Calculated properties

[RPA@r2SCAN] SeTeZr₂ (P-6m2): ΔH_f = -1.21 eV per atom
[BEEF-vdW] Ag₈Co (I4/mmm): ΔH_f = 0.15 eV per atom
[r2SCAN+rVV10] S₇Sn₃TeZr (P3m1), uniaxial strain ∥ [1-100]: -0.8%: volume = 24.1 Å^3/atom
[LDA] Co2PtCu (Pmmm): K_0 = 249 GPa
[GGA-PBEsol] Ge₂Pd₆Si (P-62m): ΔH_f = -0.66 eV per atom
[r²SCAN] Mo₂NiW₂ (P1), +1.5% biaxial strain in (001), no Poisson relaxation: average nearest-neighbor distance ⟨d_NN⟩ = 2.672 Å, minimum first-shell distance around W = 2.669 Å, longest W–neighbour distance in the first coordination sphere = 3.252 Å
[GGA-PBEsol] Zr3ZnIn2 (P4/mmm): volume = 20.1 Å^3/atom
[PET-OMat-S (machine-learned potential)] BaFeNiO₅Y (P4mm): G_VRH = 58.89 GPa, Hill Young's modulus E_H = 153.3 GPa, elastic stiffness c11 = 226.3 GPa, elastic stiffness c12 = 146.4 GPa, elastic stiffness c13 = 68.08 GPa, elastic stiffness c33 = 177.8 GPa
[GGA-PBEsol] stannite Cu₂SiTe₄Zn, ε_biax = -3% in the (110) plane: volume = 25.1 Å^3/atom
[HSE] FeGa₂MnPt₄ (P4/mmm): density of states within about 0.2 eV of the Fermi energy = 0.198 states/eV per atom, spin polarization ratio near the Fermi energy = -32.13 %, maximum local spin moment = 4.254 μ_B
[HSE] Ga₂Se₃ (P6₁), ε_biax = +0.5% in the (10-10) plane: c-axis lattice parameter = 19.18 Å, density ρ = 4.866 g/cm³, average nearest-neighbor distance ⟨d_NN⟩ = 2.384 Å, minimum first-shell distance around Se = 2.336 Å, longest Se–neighbour distance in the first coordination sphere = 2.481 Å, out-of-plane strain normal to (10-10) = -0.353 %
[vdW-DF2] CeFO (P4/nmm): net magnetization = 0.33 μB/atom
[PBEsol+U] CuGaMnS₃ (P1), ↑↑↓↓ spin order: maximum local spin moment = 4.178 μ_B, E − E(FM start) = -3.282 meV per Mn atom
[PBE0] S₂Sb (C2/m): calculated E_g^dir = 2.087 eV
[r²SCAN] NbPt6Sn (P4/mmm): density of states within about 0.2 eV of the Fermi energy = 0.597 states/eV per atom, G_VRH = 71.52 GPa, Hill Young's modulus E_H = 194.7 GPa, elastic stiffness c11 = 336.0 GPa, elastic stiffness c12 = 190.3 GPa, elastic stiffness c13 = 184.4 GPa
[GGA-PBEsol] CoCuLa₂Si₄ (Amm2): volume = 17.8 Å^3/atom
[r²SCAN] AgNi₂S₄V (P-42m): ΔH_f = -0.65 eV per atom
[PET-OMat-S (machine-learned potential)] AuCu₅Sn₆ (P-3m1): ΔH_f = -0.06 eV per atom
[LDA] Cu2GaMnSe4 (I-42m) (remark: doubtful: it includes the strain energy of another functional's geometry): ΔH_f = -0.21 eV per atom
[r²SCAN] As₃B₄GaPSb (P1), at 6 GPa: directional harmonic mean hole mass ⟨1/m_h*⟩⁻¹ = 0.223 m_0
[M06-SX] β-SeSn (Cmcm), ε_biax = -1.5% in the (001) plane: calculated E_g^dir = 0.898 eV; vs measured: unstrained SeSn (orthorhombic (GeS-type, Pnma)): smallest direct gap 1.07 eV (single crystal, 20 K, photoreflectance)
[MACE-MPA-0 (machine-learned potential)] Na3Mn2BiO6 (C2), +0.75% biaxial strain in the (001) plane: volume = 13.1 Å^3/atom
[GGA-PBEsol] ZrCo2Al (Fm-3m), on the lattice of ZrCo2Ga: K_0 = 184 GPa
[GGA-PBEsol] Br₄GeK₂ (I4/mmm): lowest optical-branch frequency at the BZ center (negative for an imaginary mode) = -25.96 cm^-1